First-principles data

Sn3Ge4S7 in C2/m, No. 12 by GGA-PBE -> volume 22.1 Å³/atom
VNb4N5 in I4/mmm, No. 139 by LDA -> density of states within about 0.2 eV of the Fermi level 0.592 states/eV per atom, spin polarisation near the Fermi level 15.10 %, largest spin moment on one atom 0.929 μB
ordered PbZr0.5Ti0.5O3 in P4/mmm, No. 123 by MACE-MPA-0+D3(BJ) (machine-learned potential) -> volume 13.5 Å³/atom
Ga7Co4Cr4 in I4/mmm, No. 139 by GGA-PBE -> lattice constant a 12.91 Å, lattice constant c 5.045 Å
PbSiC2 in R3m by GGA-PBEsol -> formation energy 0.83 eV/atom
Y2Ba3S6 in I4/mmm, No. 139, [100], [001] shear strain component = +1.12% by GGA-PBEsol -> energy relative to the unstrained cell 0.076 meV/atom, shear stress 0.090 GPa
FeZnAsCl in Cm, +2.4% biaxial strain in the (001) plane by GGA-PBE -> net magnetic moment 0.00 μB/atom
Sb2SSeTe in R3m, -1.5% biaxial strain in the (0001) plane by PBE0 (remark: doubtful: the step to a band edge, which was taken from another method's bands, may not hold here) -> computed smallest direct gap 0.905 eV
Al4NiCo2Ir in Pmm2, No. 25 by GGA-PBEsol -> volume 12.0 Å³/atom
ordered ScIn0.5Al0.5O3 in R3, No. 146, (0001) plane strained biaxially by -2% by GGA-PBE -> strain normal to the (0001) plane 1.684 %
Sn2Si2CGe3 in R3m by PET-MAD-S 1.6 (machine-learned potential) -> lowest optical phonon at the zone centre (negative if imaginary) 41.59 cm⁻¹
Zr3Sr2BaO9 in P-3m1, No. 164, keeping the BaSr2Ti3O9 lattice by r²SCAN -> mean electron effective mass 0.45 m_e
ordered Ge0.125Si0.875 in R3, No. 146, (0001) plane strained biaxially by +2.4% by r²SCAN -> computed band gap 0.00 eV
TiNi2Sb in P63/mmc, on the lattice of HfNi2Sb by WC -> computed band gap 0.00 eV
NbHfN2 in Pmmn, No. 59 by PET-OMat-S (machine-learned potential) -> lowest optical phonon at the zone centre (negative if imaginary) 130.8 cm⁻¹
ordered GaP0.5As0.5 in P3m1, No. 156 by GGA-PBEsol -> volume 21.8 Å³/atom
BiAgSeTe in R3m, No. 160 by PBE+D3(BJ) -> formation energy -0.07 eV/atom
Gd2Ru2In3 in Pnma by PBE+U -> formation energy -0.28 eV/atom
ordered Sc0.5Al0.5N in Cm, No. 8, ε_[001] = +1.5%, uniaxial by GGA-PBE -> energy relative to the unstrained cell 0.523 meV/atom, uniaxial stress, positive in tension 1.147 GPa
Ti2LaNaSe6 in Amm2, No. 38 by LDA (remark: doubtful: it includes the strain energy of another functional's geometry) -> formation energy -1.14 eV/atom
Ga3P2As in Imm2, No. 44 by PET-OMat-S (machine-learned potential) -> formation energy -0.39 eV/atom
Lu8Te in P-62m, No. 189 by GGA-PBE -> density of states within about 0.2 eV of the Fermi level 1.007 states/eV per atom
Be2PbGe2 in P4/nmm, No. 129, +4.5% uniaxial deformation along [100], cell otherwise fixed by LDA -> mean distance to the nearest neighbour 2.527 Å, shortest distance from Pb to its first shell of neighbours 3.103 Å, longest distance from Pb to its first shell of neighbours 3.374 Å
Pr2CuO4 (praseodymium cuprate) in I4/mmm, No. 139 by rSCAN -> density of states within about 0.2 eV of the Fermi level 1.776 states/eV per atom, spin polarisation near the Fermi level 96.04 %, largest spin moment on one atom 1.721 μB; vs expt.: ordered moment 0.45 μB (single crystal, for Cu, 20 K, single-crystal neutron diffraction)
TaMgO3 in Pm-3m, No. 221 by GGA-PBE -> Poisson's ratio (Hill average) 0.404
ordered Ta0.25Nb0.75 in Fm-3m, No. 225, keeping the TaW3 lattice by PET-OMat-S (machine-learned potential) -> lowest optical phonon at the zone centre (negative if imaginary) 166.7 cm⁻¹
ordered In0.4Ga0.2Al0.4P in Cm, No. 8, (100) plane strained biaxially by +1.5% by GGA-PBEsol -> computed band gap 1.41 eV
Pb2Co3 in R-3m, No. 166 by LDA (VWN) -> computed band gap 0.00 eV
PbSnSeTe in P4/mmm, -2% biaxial strain in the (001) plane by PET-OMat-S (machine-learned potential) -> volume 30.7 Å³/atom
Cs2AuBiBr6 in P4/mmm by GGA-PBEsol -> formation energy -1.13 eV/atom
3R-MoSSe in R3m, +2% uniaxial strain along [11-20] by PBE+D3(BJ) -> volume 18.5 Å³/atom
NiCo2B in Pnma, No. 62 by GGA-PBE -> volume 9.4 Å³/atom